First-principles data

formula, symmetry, theory, volume [Å³ per atom], experiment
intermetallic Nb5GaSn2, "I4/mcm, no. 140", DFT (r2SCAN), 18, volume = 18.13 Å³/atom (diffraction)
intermetallic PdCu4, "P42/m, no. 84", DFT (r2SCAN), 12, volume = 12.44 Å³/atom (diffraction)
Sc2HfCo2, C2/c, DFT (r2SCAN), 18, -
SmTbNBr3, "C2/m, no. 12", r2SCAN+rVV10, 26, -
intermetallic BaSr3Mg8, "R3m, no. 160", DFT (r2SCAN), 32, -
TiPt5P, P4/mmm, DFT (r2SCAN), 15, -
LaYS2F2, P4mm, DFT (r2SCAN), 18, -
K3FeTe2O9, P-3m1, r2SCAN+U, 12, -
Na3PaTi2Te6 (sodium protactinium titanium telluride), "C2/m, no. 12", r2SCAN+rVV10, 28, -
GdPtSn, Pnma, DFT (r2SCAN), 22, -
intermetallic La2Ni5Ir5, "Pmmm, no. 47", DFT (r2SCAN), 16, -
intermetallic MnCoAl12, "Amm2, no. 38", DFT (r2SCAN), 15, -
intermetallic Ca2RhPd, "P4/mmm, no. 123", DFT (r2SCAN), 20, -
intermetallic RhPt8Al2, "C2/m, no. 12", DFT (r2SCAN), 15, -
SrNiCuSi2 (strontium nickel copper silicide), "I-4m2, no. 119", DFT (r2SCAN), 17, -
Sc2InSn2, P4/mbm, DFT (r2SCAN), 24, -
intermetallic ScZrPdIn, "P4mm, no. 99", DFT (r2SCAN), 20, -
intermetallic La6ZnSn2, "P-62m, no. 189", DFT (r2SCAN), 32, -
RbKCrO4 (rubidium potassium chromium oxide), "P21/m, no. 11", DFT (r2SCAN), 18, -
Ba2InAsTe5, "Cmc21, no. 36", r2SCAN+rVV10, 35, -
YRhAl, P-62m, DFT (r2SCAN), 19, -
CsPuBr6 (cesium plutonium bromide), "R-3m, no. 166", r2SCAN+U, 39, -
intermetallic LiMgAuSn, "F-43m, no. 216", DFT (r2SCAN), 18, volume = 16.89 Å³/atom (diffraction)
intermetallic Fe2Pd9Ag, "P4/mmm, no. 123", DFT (r2SCAN), 15, -